When a Mn-for-Si substitution (Mn_Si) in Ni3Si (space group Pm-3m, no. 221) (1 of 8 replaced) is calculated with PBEsol, the DOS near EF (about ±0.4 eV) is 0.775 states/eV per atom, the spin polarization near the Fermi level is 4.11 %, the total spin magnetic moment of the cell is 5.344 Bohr magnetons and the largest local magnetic moment (spin contribution) is 3.119 Bohr magnetons.
When Cr3Si (space group Pm-3n, no. 223) is calculated with WC, the DOS near EF (about ±0.4 eV) is 0.675 states/eV per atom.
When scheelite-type SrMoO4 is calculated with r2SCAN, the hole effective mass (harmonic mean over directions) is 2.533 m₀, the Hill shear modulus is 35.75 GPa, the Hill-averaged Young's modulus is 92.25 GPa, the second-order elastic constant C11 is 123.2 GPa, the second-order elastic constant C12 is 62.02 GPa and the second-order elastic constant C13 is 46.32 GPa. Experimentally, SrMoO4 (I41/a) has a shear modulus of 36.37 GPa (298 K, Hill average from single-crystal elastic constants, ultrasonic pulse), a Young's modulus of 87 GPa, a C11 of 115.46 GPa (single crystal), a C12 of 62 GPa (ultrasound velocities) and a C13 of 48 GPa (tetragonal, single crystal, 298 K).
When a neutral Pd-on-Ag antisite (Pd_Ag) in V2PdAgS4 (space group P-3m1, no. 164) (supercell size: 32 atoms) is calculated with vdW-DF-cx, the DOS near EF (about ±0.4 eV) is 0.502 states/eV per atom.